Compound; Symmetry; System; observed; Theory; Computed largest energy gap near the Fermi level [eV]; Computed highest occupied to lowest unoccupied eigenvalue gap [eV]
monoclinic W4SeTe7; Pm; neutral Se_Te defect (site 2 of 7), periodic cell with 24 atoms; -; HSE06@PBE; 1.079; 1.079
orthorhombic W3MoS8 (tungsten molybdenum sulfide); Pmm2; neutral Va_S defect (site 4 of 4), periodic cell with 24 atoms; Mo0.25W0.75S2 (alloy, P63/mmc): band gap = 2.27 eV (1 layer, 300 K, scanning tunnelling spectroscopy); HSE06@PBE; 0.745; 0.745